formula & space group & measured & method & remark & result \\
\hline
CsRbK$_{2}$CuAs$_{2}$ & R3m & - & TPSS & doubtful: it includes the strain energy of another functional's geometry & E$_{f}$ -0.30 eV per atom \\
LiInS2 & R-3m & LiInS2 (Pna21): highest zone-centre phonon 400.4 cm⁻¹ (single crystal, polarized infrared reflectivity fit) & GGA-PBEsol & without LO-TO splitting & highest Γ-point phonon frequency 309 cm⁻¹ \\
ordered Ga$_{0.75}$Al$_{0.25}$N & R3m & Ga0.75Al0.25N (alloy, amorphous): optical gap 4.1 eV (film, from transmission cutoff near 300 nm, UV-visible transmission) & HSEsol+SOC & - & calculated energy gap 3.54 eV \\
LaY$_{5}$Mo$_{2}$O$_{12}$ & P1 & - & r²SCAN & - & highest Γ-point phonon frequency of the simulation cell 618.4 cm⁻¹; largest single-site spin moment (m$_{max}$) 1.962 μ_B; ΔE$_{mix}$ vs. R$\bar{3}$ Y$_{3}$MoO$_{6}$ and R$\bar{3}$ La$_{3}$MoO$_{6}$ 6.806 meV atom⁻¹ \\